First-principles data

| crystal | space group | expt. | method | remark | bulk modulus [GPa] |
|---|---|---|---|---|---|
| PtCoSi | F-43m | - | SevenNet-0 (machine-learned potential) | - | 203 |
| Sc4Ga3PN8 | Pm | - | PET-OMAD-S (machine-learned potential) | - | 148 |
| fcc Fe | Fm-3m | bulk modulus = 127 GPa (fcc, zero-pressure term of linear pressure fit, synchrotron X-ray diffraction) | DFT (PBE) | not the ground state | 212 |
| Co2Ni2Si7Ge | Fmm2 | - | PET-OMat-S (machine-learned potential) | - | 147 |
| NbSi5C6 | P3m1 | - | GFN1-xTB (tight binding) | - | 182 |
| CuNi7 | Fm-3m | - | r2SCAN meta-GGA | - | 212 |
| WMo | Cmmm | - | DFT (PBE) | - | 281 |
| AlB2-type molybdenum diboride | - | bulk modulus = 317 GPa (powder, synchrotron XRD in a diamond anvil cell to 32.1 GPa) | BLYP | - | 271 |
| Bi2InGaO6 | R3 | - | MACE-MPA-0 (machine-learned potential) | - | 130 |
| Mo2ZrN3 | P63/mmc | - | PET-MAD-S 1.6 (machine-learned potential) | - | 257 |
| Y3AlN4 | P3m1 | - | DFT (PBEsol) | - | 120 |
| bismuth orthoniobate | Cmmm | - | DFT (PBE) | - | 148 |
| Al5As3Sb2 | C2 | - | PET-OMAD-S+D3(BJ) (machine-learned potential) | - | 64 |
| YScInN3 | P3m1 | - | r²SCAN+rVV10 | - | 190 |
| WMoS2Se2 | P-6m2 | - | PBEsol+D3(BJ)-ATM | - | 73 |
| AsCuS2 | P3m1 | - | WC | - | 91 |
| fcc copper | - | bulk modulus = 140 GPa (cold-drawn) | MACE-MPA-0 (machine-learned potential) | - | 131 |
| CdMg2SeTe2 | P3m1 | - | DFT (PBEsol) | - | 41 |
| Be | Fm-3m | Be (P63/mmc): bulk modulus = 112 GPa (polycrystal, 298 K) | DFT (PBE) | - | 134 |
| Ca3AsCl3 | Pm-3m | - | PET-MAD-S 1.6 (machine-learned potential) | - | 39 |
| MgTiAgTl | F-43m | - | PET-OMat-S (machine-learned potential) | - | 71 |
| NaMgAs | P4/nmm | - | PBEsol+D3(BJ)-ATM | - | 39 |
| TaReMo2P4 | Pmm2 | - | MACE-MPA-0 (machine-learned potential) | - | 261 |
| LaOBiTe2 | P4/nmm | - | SevenNet-l3i5+D3(BJ) (machine-learned potential) | - | 52 |